DFT results

Calculations on monoclinic Ga₂Al₂GeO₈ (C2/m) with GGA-PBEsol yield an a of 11.93 angstrom, a length of lattice vector b of 2.955 angstrom and a lattice constant c of 9.296 angstrom.

With PET-MAD-S 1.6 (machine-learned potential), we obtain for scandium incorporated on the titanium sublattice (Sc_Ti) in orthorhombic TiSi (Cmmm) (1 in every 16 substituted) a substitution energy E_sub of 0.28 eV.

Calculations on rhombohedral NaBa₃BiO₆ (R-3c) with GGA-PBE (remark: doubtful: it includes the strain energy of another functional's geometry) yield a ΔEf of -2.04 eV atom⁻¹.

With GGA-PBEsol, we obtain for the (110) surface of CoPt3Ni2 (P4/mmm) (3.8 Å film) a calculated energy gap of 0.00 eV.

Calculations on monoclinic Zr₂GeSi₃N₈ (Pm) with LDA (remark: doubtful) yield a directionally averaged hole effective mass (harmonic mean) of 1.509 m_0.

As measured, unstrained TlScS2 (P63/mmc) has a band gap of 1.51 eV (optical). Calculations on hexagonal TlScS₂ (P6₃/mmc) ((0001) biaxial strain, ε∥ = +1%) with r²SCAN0 yield a calculated largest gap near EF of 2.228 eV and a calculated energy separation between the highest filled and lowest empty states of 2.228 eV.

With PET-OMat-S (machine-learned potential), we obtain for orthorhombic Ga₂AlSb₃ (010) (Imm2) (19.5 Å slab) a surface energy of 0.44 J m-2.

With vdW-DF-cx, we obtain for tetragonal Pd₄S (100) (P-42₁c) (5.2 Å slab) an E_vac − EF of 5.16 eV.

In the lab, CdSb (Pbca) shows a band gap of 0.45 eV (300 K, quoted from Ermanis and Miller). Calculations on orthorhombic CdSb (Pbca) with PBE+D3(BJ) yield a calculated energy gap of 0.20 eV.

With GGA-PBEsol, we obtain for oxygen incorporated on the phosphorus sublattice (O_P) (next to 3 Al and 1 Ga) in trigonal GaAlP₂ (P3m1) (1 in every 18 substituted) a substitution energy E_sub of -1.83 eV.

Experimentally, Zr (α (hcp), P63/mmc) has a mean surface energy of 1.9 J/m². Calculations on face-centered cubic Zr (111) (12.9 Å slab) with MEAM (force field) yield a surface energy of 2.06 J m-2.

Calculations on B2 IrAl with GGA-PBEsol yield a direction-averaged ωp of 4.392 eV and an orientationally averaged ρλ figure of merit of 22.95 10⁻¹⁶ Ω m².